TaRh2Al (space group P4/mmm)
functional: DFT-PBEsol
lowest optical phonon frequency at Γ (imaginary shown as negative): 133.7 1/cm

Mo2MnVPt4 (space group #65)
functional: SevenNet-l3i5 (machine-learned potential)
remark: without LO-TO splitting
highest optical phonon frequency at Γ: 234 1/cm

SrCu2Ge (space group #166)
functional: MACE-MPA-0 (machine-learned potential)
heat of formation: -0.3 eV per atom

HgIn2PbCl4 (space group C2/m)
functional: DFT (LDA)
electron band mass: 0.31 mₑ

Ni3Ag (space group #25)
functional: AM05
net magnetic moment μ: 0.4 Bohr magnetons per atom

Pt3CuAl2 (space group #156), +3.6% equibiaxial strain in (0001)
functional: DFT-PBEsol
lowest optical phonon frequency at Γ (imaginary shown as negative): 36.65 1/cm

TaMnIr2 (space group #119)
functional: DFT-PBEsol
remark: not the ground state
volume per atom: 14 A^3/atom

Na2LiTlI4 (space group #65)
functional: DFT (LDA)
heat of formation: -1.3 eV per atom

AlHfIr2 (space group #225), at the lattice parameters of MgHfIr2
functional: rev-vdW-DF2
density of states within about 0.2 eV of the Fermi energy: 0.931 states/eV per atom
mean carrier speed at the Fermi energy: 2.997 10⁵ m/s

LuMoN3 (space group Ama2)
functional: DFT-PBEsol
incompressibility: 139 GPa

LaAgAu2 (space group #139)
functional: DFT-HSE06
heat of formation: -0.6 eV per atom

Ti2S (space group #164)
functional: DFT-r2SCAN
volume per atom: 16 A^3/atom
observed: Ti2S (Pnnm): volume 14.72 Å³/atom (diffraction)

Na2CuAg3Cl6 (space group #5)
functional: DFT-r2SCAN
heat of formation: -1.1 eV per atom

Pt2Ni2GeSi (space group #99)
functional: DFT-PBEsol
lowest optical phonon frequency at Γ (imaginary shown as negative): 86.58 1/cm
300 K lattice-scattering resistivity in the basal plane: 9.893 uOhm cm
e-ph resistivity at 300 K (I ∥ c): 12.85 uOhm cm
λ: 0.110
electron mean free path (EMFP) at 300 K: 28.05 nm

CsNaTe (space group #187)
functional: SCAN
direction-averaged hole mass m_h (harmonic mean): 0.755 mₑ

BaPtSn2Si (space group #107)
functional: DFT-HSE06
heat of formation: -0.7 eV per atom